Simulation summary

Calculations on Cu2InCoSe4 [I-42m] with DFT-r2SCAN yield a ΔHf of -0.4 eV/atom.
Calculations on Ti2NbC [C2/m] with optB88-vdW (remark: doubtful: it includes the strain energy of another functional's geometry) yield a ΔHf of -0.5 eV/atom.
With DFT-PBEsol, we obtain for Ta2WCo [Fm-3m] a ΔHf of -0.1 eV/atom.
Calculations on Hf4CuGeN2 [P-6m2] with WC (remark: doubtful: it includes the strain energy of another functional's geometry) yield a ΔHf of -1.1 eV/atom.
With DFT-HSE06, we obtain for Nb2Al [I4/mcm] a ΔHf of -0.2 eV/atom.
Calculations on InGaSSe2 [Cc] with DFT-PBEsol yield a ΔHf of -0.5 eV/atom.
Calculations on Rb3KN4F2 [Cm] with DFT-r2SCAN yield a ΔHf of -1.2 eV/atom.
With DFT (LDA), we obtain for LuVSe4 [I41/a] a ΔHf of -0.9 eV/atom.
Calculations on ordered Mg0.25Hg0.75O [P-4m2] with DFT-r2SCAN yield a ΔHf of -0.9 eV/atom.
Calculations on tetragonal BaNi2As2 with DFT-PBEsol yield a ΔHf of -0.7 eV/atom.
Calculations on YPt2B2C [I4/mmm] with DFT-HSE06 (remark: doubtful: it includes the strain energy of another functional's geometry) yield a ΔHf of -0.7 eV/atom.
Calculations on RbTlGe2Cl6 [R3] with DFT-HSE06 yield a ΔHf of -1.2 eV/atom.
Calculations on TiMnPt2 [I4/mmm] with AM05 (remark: doubtful: it includes the strain energy of another functional's geometry) yield a ΔHf of -0.7 eV/atom.
With DFT-PBEsol, we obtain for BeMgCd2Te3Se [Cm] a ΔHf of -0.5 eV/atom.
With DFT-PBEsol, we obtain for NiGa2Se4 [I-42m] a ΔHf of -0.4 eV/atom.
Calculations on WTa2S2Se4 [Cm] with DFT-PBEsol (remark: doubtful: it includes the strain energy of another functional's geometry) yield a ΔHf of -0.9 eV/atom.
Calculations on Sc2Co3Ir [R-3m] with AM05 (remark: doubtful: it includes the strain energy of another functional's geometry) yield a ΔHf of -0.5 eV/atom.
Calculations on InGa5AlP7 [R3m] with r²SCAN+SOC yield a ΔHf of -0.5 eV/atom.
With PET-MAD-S 1.6 (machine-learned potential), we obtain for Pd3In [Pm-3m] a ΔHf of -0.5 eV/atom. Measurements on Pd3In (I4/mmm) find a formation enthalpy of -212.6 kJ/mol (powder, 320 K, liquid-tin solution calorimetry).
Calculations on GaAlNSb [Pmn2_1] with DFT-r2SCAN (remark: doubtful: it relaxed to a cell whose proportions differ from the given one's by over 8%) yield a ΔHf of -0.2 eV/atom.
Calculations on Ca3ZnO4 [Pm] with DFT-r2SCAN yield a ΔHf of -2.7 eV/atom.
Calculations on CaB2C2 [Pnnm] with DFT-r2SCAN yield a ΔHf of -0.3 eV/atom.
With DFT-PBEsol, we obtain for ordered Hf1.5Ti0.5Pd [P4mm] a ΔHf of -0.5 eV/atom.
Calculations on PbSi3CGe3 [Pmm2] with SCAN yield a ΔHf of 0.3 eV/atom.
With MACE-MPA-0 (machine-learned potential), we obtain for In2Al2Sb3As [R3m] a ΔHf of -0.2 eV/atom.
Calculations on KNaLiVTe4 [I-4] with SevenNet-l3i5 (machine-learned potential) yield a ΔHf of -0.7 eV/atom.
Calculations on Hf3VC2Si2 [P3m1] with DFT (LDA) (remark: doubtful: it includes the strain energy of another functional's geometry) yield a ΔHf of -0.7 eV/atom.
With DFT-HSE06, we obtain for ordered Sn0.8Ge0.2Se [R-3m] (remark: doubtful: it includes the strain energy of another functional's geometry) a ΔHf of -0.3 eV/atom.
With DFT-r2SCAN, we obtain for TiSi2C3 [Pmm2] a ΔHf of -0.2 eV/atom.
With SOGGA, we obtain for ordered Cd0.25Hg0.75Se [I-42m] a ΔHf of -0.3 eV/atom.
Calculations on MoRh2Cu [Pmmm] with DFT-PBEsol yield a ΔHf of -0.1 eV/atom.
Calculations on Rb2Li2PtO4 [C2/m] with SevenNet-0 (machine-learned potential) yield a ΔHf of -1.3 eV/atom.